Calculated properties

WC run on hcp Sc (space group P63/mmc), +2.25% biaxial strain in the (10-10) plane (remark: without LO-TO splitting) finished: ω_max(Γ) = 219 1/cm [experiment: unstrained Sc (P63/mmc): highest zone-centre phonon = 230.5 cm⁻¹ (inelastic neutron scattering)]
vdW-DF-cx run on HfB2 (space group P6/mmm), on the lattice of TaB2 finished: N(E) within ~0.2 eV of E_F = 0.098 states/eV per atom